Simulation summary

Within DFT (r2SCAN), RuNiSi$_{2}$ (P2$_{1}$, No. 4) (-2% [010] uniaxial strain) is found to have a strain energy per atom of 3.710 meV atom⁻¹ and a stress along the uniaxial loading direction (positive for tension) of -5.006 GPa. Within DFT-PBE, FeNi (Pm-3m, No. 221) is found to have an E$_{f}$ of 0.08 eV per atom. Within MS2, Pd$_{3}$Zn (R-3m, No. 166) is found to have a mean density of states in a window of roughly ±0.2 eV centred on E$_{F}$ of 0.782 states/eV per atom and a mean Fermi velocity ⟨v$_{F}$⟩ of 4.056 10⁵ m/s. Zn2SnGeO6 (R3) (+3% uniaxial strain along [0001]) was studied in DFT-PBEsol, where its atomic volume equals 10.6 Å3/atom. Within DFT-PBE, ZrMoC$_{2}$ (R-3m, No. 166) (-1.2% [0001] uniaxial strain) is found to have a unit-cell parameter a of 3.198 angstrom, a unit-cell edge length c of 15.48 angstrom, a crystal density of 7.672 g/cm3, a mean nearest-neighbour (NN) spacing of 2.231 angstrom, a shortest Zr–X distance (X in the first shell) of 2.298 angstrom and a longest Zr bond length in the first coordination shell of 2.298 angstrom. Within SevenNet-l3i5 (machine-learned potential), Pt$_{2}$Bi (P4/nmm, No. 129) (remark: doubtful: it relaxed to a cell whose proportions differ from the given one's by over 8%) is found to have a frequency of the lowest Γ-point optical mode (negative values denote imaginary frequencies) of 44.52 cm-1. Within DFT-PBEsol, CaGa$_{2}$ (P6$_{3}$/mmc, No. 194) is found to have a crystal density of 4.869 g/cm3, a mean nearest-neighbour (NN) spacing of 2.741 angstrom, a unit-cell parameter a of 4.430 angstrom, a unit-cell edge length c of 7.205 angstrom and an average of the 10 shortest interatomic distances from the Ga site of 2.971 angstrom. Experiment gives CaGa2 (P63/mmc) a = 4.471, c = 7.392 Å (Guinier powder XRD). Sc$_{6}$AlN$_{7}$ (R-3m, No. 166) was studied in PET-OMAD-S (machine-learned potential), where its E$_{f}$ equals -1.97 eV per atom. Within DFT-PBEsol, SnGe$_{3}$Si$_{2}$N$_{8}$ (Pm, No. 6) (-1% [100] uniaxial strain) is found to have an atomic volume of 12.2 Å3/atom. Al4PAs2Sb (Pmm2) was studied in MACE-MPA-0 (machine-learned potential), where its Hill shear modulus equals 34.19 GPa, its E$_{VRH}$ equals 89.25 GPa, its Poisson's ratio ν$_{H}$ in the Hill approximation equals 0.305, its empirical Vickers hardness estimate equals 5.163 GPa, its aggregate compressional wave velocity V$_{P}$ equals 5.860 km s⁻¹ and its transverse elastic wave velocity in the polycrystal equals 3.103 km s⁻¹. LiNbS$_{3}$ (R-3, No. 148) (+0.75% [1-100] uniaxial strain) was studied in DFT-PBEsol, where its unit-cell parameter a equals 6.176 angstrom, its unit-cell edge length c equals 17.30 angstrom, its crystal density equals 3.435 g/cm3, its mean nearest-neighbour (NN) spacing equals 2.368 angstrom, its shortest S–X distance (X in the first shell) equals 2.331 angstrom and its longest S bond length in the first coordination shell equals 2.604 angstrom. SiGe$_{2}$C (P-4m2, No. 115) (+1% [100] uniaxial strain) was studied in DFT-PBEsol, where its unit-cell edge length c equals 5.145 angstrom, its crystal density equals 4.666 g/cm3, its mean nearest-neighbour (NN) spacing equals 2.149 angstrom, its shortest Ge–X distance (X in the first shell) equals 2.084 angstrom, its longest Ge bond length in the first coordination shell equals 2.333 angstrom and its strain averaged over the two transverse directions equals -0.240 %. Zn$_{3}$SeTe$_{2}$ (P3m1, No. 156) ((0001) in-plane biaxial strain of -1%) was studied in DFT (r2SCAN), where its conduction-band effective mass equals 0.13 mₑ. Within PET-OMat-S (machine-learned potential), TlGaSeTe (P3m1, No. 156) (remark: doubtful: it includes the strain energy of another functional's geometry) is found to have an E$_{f}$ of -0.25 eV per atom. MnCoPdNi (Pmmm, No. 47) was studied in DFT (r2SCAN), where its mean density of states in a window of roughly ±0.2 eV centred on E$_{F}$ equals 0.540 states/eV per atom, its DOS spin polarization near E$_{F}$ equals -49.33 % and its largest atomic spin magnetic moment equals 3.708 Bohr magnetons. AlGa3SbP3 (R3m) was studied in GFN1-xTB (tight binding), where its atomic volume equals 23.4 Å3/atom. AuSb2 (Fm-3m) was studied in optB86b-vdW, where its atomic volume equals 26.6 Å3/atom. When AuSb2 (Fm-3m) is measured, the volume is 24.57 Å³/atom (diffraction). Within PET-OMat-S (machine-learned potential), MoGeSi (I4mm) is found to have a C$_{44}$ of 146.4 GPa. InGa$_{2}$AlO$_{6}$ (R3, No. 146) was studied in GW (G₀W₀@PBE), where its theoretical direct gap E$_{g}$,dir equals 4.561 eV. Within DFT (LDA), a 2D form of MnPTe$_{3}$ (-3% in-plane biaxial strain) is found to have a mean nearest-neighbour (NN) spacing of 2.456 angstrom, a separation of the outermost nuclei along the surface normal of 3.208 angstrom, a shortest Mn–X distance (X in the first shell) of 2.549 angstrom and a longest Mn bond length in the first coordination shell of 2.549 angstrom. chalcopyrite copper aluminum disulfide (+1% [100] uniaxial strain) was studied in SevenNet-l3i5 (machine-learned potential), where its atomic volume equals 18.8 Å3/atom. In experiments on unstrained CuAlS2 (I-42d), the volume is 18.57 Å³/atom (diffraction). Tm2NdCo9Ga6 (P6/mmm) was studied in DFT-PBE, where its E$_{f}$ equals -0.36 eV per atom. BaCaTi$_{2}$O$_{6}$ (P4/mmm, No. 123) (+2.25% shear deformation between [110] and [001]) was studied in DFT-PBEsol (remark: doubtful), where its m$_{h}$* (harmonic average over directions) equals 1.162 mₑ. GeSi3O8 (Pmmm) was studied in PBE+D2, where its theoretical band gap equals 3.91 eV.